Compound & Symmetry & Case & Method & Cell volume per atom [Å^3/atom] & measured \\
\hline
PdSeO$_4$ (palladium(II) selenate) & #15 & +3.6% uniaxial strain along [100] & DFT-PBEsol & 15.7 & - \\
Ru$_4$NiPd$_3$P$_4$ & #215 & - & SevenNet-0 (machine-learned potential) & 14.4 & - \\
Ca2Ti2SnSiO10 & C2 & +2.25% biaxial strain in the (010) plane & DFT (r2SCAN) & 12.8 & - \\
Ta$_3$Ga$_3$B & #44 & - & GAM & 14.6 & - \\
Ge3S2Se & C2/c & - & DFT (r2SCAN) & 20.7 & - \\
Al$_3$PAsSb & #156 & +1.6% biaxial strain in the (11-20) plane & DFT (r2SCAN) & 24.7 & - \\
K$_2$MgZnAu$_2$Se$_4$ & #21 & - & MS1 & 27.4 & - \\
ordered ZnS$_{0.25}$Se$_{0.75}$ & #156 & - & Stillinger-Weber (force field) & 22.1 & - \\
YTi$_2$N$_3$ & #139 & at 1.5 GPa & DFT (LDA) & 10.7 & - \\
HfTaTi$_2$N$_4$ & #25 & - & hybrid DFT (HSE06) & 10.2 & - \\
KBa$_2$BiO$_5$ & #71 & -2% biaxial strain in the (010) plane & MACE-MPA-0 (machine-learned potential) & 19.4 & - \\
Ba$_3$Lu$_4$O$_9$ & #155 & -1% biaxial strain in the (0001) plane & SevenNet-0 (machine-learned potential) & 16.1 & unstrained Ba3Lu4O9 (R3): volume 16.24 Å³/atom (diffraction) \\
CoPtGe$_2$Si$_2$ & #166 & - & MS-PBEl & 15.2 & - \\
Ir$_2$FeNi & #119 & - & r²SCAN+rVV10 & 12.8 & - \\
LiBiOSe & P4/nmm & -1.5% biaxial strain in the (001) plane & r²SCAN+D3(BJ) & 17.1 & - \\
CsYS2 & R-3m & - & DFT (r2SCAN) & 29.2 & - \\